Ta4MoSSe9 (R3m), +1.2% biaxial strain in the (0001) plane by r2SCAN+rVV10 -> volume 22.0 Å³/atom
TaW7 (C2/m, monoclinic), uniaxial [100] strain of +0.8% by DFT-PBEsol -> volume 15.9 Å³/atom
Nb3Au (P4/nmm, tetragonal) by DFT-r2SCAN -> volume 17.9 Å³/atom; vs experiment: Nb3Au (Pm-3n): volume = 17.73 Å³/atom (diffraction)
SbAl2NAs2 (Imm2, orthorhombic) by DFT-r2SCAN -> volume 20.4 Å³/atom
TiSn3S6Se2 (C2), +0.8% biaxial strain in the (100) plane by DFT-PBEsol -> volume 23.3 Å³/atom
Se (C2221, orthorhombic) by r2SCAN+D3(BJ) (remark: doubtful: it relaxed to a cell whose proportions differ from the given one's by over 8%) -> volume 28.9 Å³/atom; vs experiment: Se (P21/c): volume = 28.47 Å³/atom (173 K, diffraction)
WRu3CoSi5 (P4mm, tetragonal), +2.4% equibiaxial strain in (001) by r2SCAN+rVV10 -> volume 12.6 Å³/atom
Ta3Nb4Co6 (R-3m), +1.5% biaxial strain in the (0001) plane by DFT-PBEsol -> volume 14.1 Å³/atom
InGaB2As4 (Cm, monoclinic) by DFT (LDA) -> volume 18.3 Å³/atom
CrCo4Ga3 (P4/mmm), at 4 GPa by PET-OMat-S (machine-learned potential) -> volume 11.6 Å³/atom
Kr (P63/mmc, hexagonal) by HSE06+D3 -> volume 55.6 Å³/atom
Hf3NiO (Cmcm, orthorhombic) by PET-OMAD-S (machine-learned potential) -> volume 15.1 Å³/atom
Co2Ag2CuRh (C2/m, monoclinic) by PET-OMat-S (machine-learned potential) -> volume 14.1 Å³/atom
Ag3NbS3Se (R3m, rhombohedral) by DFT-r2SCAN -> volume 28.1 Å³/atom
PbHg2SnS4 (Pmmm) by PET-MAD-S 1.6 (machine-learned potential) -> volume 23.3 Å³/atom
W3Nb3Pt2 (Pmm2, orthorhombic) by DFT-PBEsol -> volume 16.1 Å³/atom
BaRuN3 (Cmcm, orthorhombic) by PET-OMAD-S (machine-learned potential) -> volume 15.7 Å³/atom
YSc3Pd8Cu4 (Immm, orthorhombic), uniaxial [001] strain of +1.5% by PET-OMat-S (machine-learned potential) -> volume 16.0 Å³/atom
Hf2WS4Se2 (Cm, monoclinic) by rev-vdW-DF2 -> volume 21.1 Å³/atom
Ga7NP3As3 (R3m), at 4.5 GPa by DFT-r2SCAN -> volume 19.1 Å³/atom
Cu2HgZrS2Te2 (C2, monoclinic), uniaxial [001] strain of -1.5% by DFT-PBEsol -> volume 24.6 Å³/atom
K4Pt2Te3Se (Cm, monoclinic) by DFT-PBEsol -> volume 30.5 Å³/atom
Y2Fe2In (Cmmm), -0.8% biaxial strain in the (010) plane by DFT-HSE06 -> volume 20.5 Å³/atom
NaTmSe2 (R-3m, rhombohedral) by SevenNet-l3i5 (machine-learned potential) -> volume 25.5 Å³/atom